First-principles data

[DFT (PBE)] (110) Ru surface (space group Fm-3m, #225), 5.4 Å film: work function φ = 4.60 eV; vs measured: Ru (hcp, P63/mmc): work function 4.71 eV (298 K)
[DFT (PBE)] (111) fcc Ir surface, 6.7 Å film: work function φ = 5.35 eV; vs measured: work function 5.76 eV (fcc, single crystal, (111) face, field emission retarding potential)
[DFT (PBE)] RuIr (space group P-6m2), (11-20) surface, 5.4 Å film: work function φ = 4.79 eV
[DFT (PBE)] Pt2GeSi, (010)-oriented film, about 12 Å thick (on the ordered crystal's own axes), with Pd for the outermost Ge: work function φ = 4.80 eV
[DFT (PBE)] (11-20) VMoN2 surface (space group P6_3/mmc, #194), 6.9 Å film: work function φ = 3.85 eV
[DFT (PBE)] (010) PtNiGeSi surface (space group Pmc2_1, #26), 17.7 Å film: work function φ = 4.47 eV
[rev-vdW-DF2] CuFeCl4 (space group C2/m, #12), 2D slab, 2 layers: work function φ = 6.39 eV
[BLYP] (10-10) MoN surface (space group P6_3/mmc, #194), 7.4 Å film: work function φ = 4.22 eV; vs measured: MoN (phase not stated): work function 5.33 eV (capacitor top electrode material)
[DFT (PBEsol)] (001) Cu3Zn2 surface (space group Immm, #71), 20.0 Å film: work function φ = 4.50 eV
[DFT (PBEsol)] MoP (space group P-6m2), (11-20) surface, 9.6 Å film: work function φ = 4.58 eV
[BLYP] (100) rutile WO2 surface (space group P4_2/mnm, #136), 12.4 Å film: work function φ = 5.65 eV; vs measured: WO2 (P21/c): work function 4.95 eV
[hybrid DFT (HSE06)] graphite (C) (space group P6_3/mmc, #194), 2D slab, 1 layer (remark: doubtful): work function φ = 4.30 eV; vs measured: C (P63/mmc): work function 4.8 eV (film, 7 layers, Kelvin probe force microscopy in ultra-high vacuum)
[PW91] MgAl2, (11-20)-oriented film, about 7 Å thick ({110} on the underlying cubic axes), with Sn for the outermost Al: work function φ = 3.62 eV
[BLYP] LaPt2GeSi, (010)-oriented film, about 11 Å thick ({100} on the underlying tetragonal axes), with Lu for the outermost La: work function φ = 3.93 eV
[DFT (PBE)] TiSn2SSe5 (space group Cm, #8), 2D slab, 1 layer (remark: doubtful): work function φ = 5.48 eV
[DFT (PBE)] Ni3Sn (space group P63/mmc), (0001) surface, 10.5 Å film: work function φ = 4.70 eV
[DFT (PBE)] NbW3 (space group Cmmm), (010) surface, 4.5 Å film: work function φ = 4.70 eV
[DFT (PBEsol)] TaAl3, (100)-oriented film, about 8 Å thick, with Pd for the outermost Al: work function φ = 4.39 eV
[optB86b-vdW] (100) ZrTiGe2Si2 surface (space group C2, #5), 10.9 Å film: work function φ = 4.20 eV
[DFT (PBE)] Co, (111) film, about 8 Å thick: work function φ = 5.04 eV
[DFT (PBE)] Ta3CN2 (space group Amm2), (010) surface, 13.5 Å film: work function φ = 4.68 eV
[DFT (PBE)] (010) TiTaNbC3 surface (space group Imm2, #44), 4.4 Å film: work function φ = 3.44 eV
[DFT (PBEsol)] (010) Cu2Al3 surface (space group C2/m, #12), 17.5 Å film: work function φ = 4.13 eV
[DFT (PBE)] LiAg, (001)-oriented film, about 9 Å thick, with Cd for the outermost Ag: work function φ = 3.36 eV